Simulation summary

Experimentally, unstrained GaP (F-43m) has a band gap of 2.26 eV (300 K).
Q: What does DFT-PBE give for zinc-blende GaP in F-43m (+1.6% biaxial strain in the (001) plane)?
A: The calculated band gap is 1.3 eV.

Task: estimate the PET-MAD-S 1.6 (machine-learned potential) result for C15 TaV2 (remark: without LO-TO splitting).
Answer: highest zone-center phonon 322 cm⁻¹

Q: What does DFT-r2SCAN give for trigonal hafnium titanium nitride HfTi2N3 in No. 164?
A: The formation energy is -1.9 eV per atom.

Q: What does EAM (force field) give for α-zirconium in No. 194 (biaxial ε∥ = +2%, (0001) plane)?
A: The energy relative to the unstrained cell is 9.047 meV/atom and the mean in-plane stress, positive in tension is 3.131 GPa.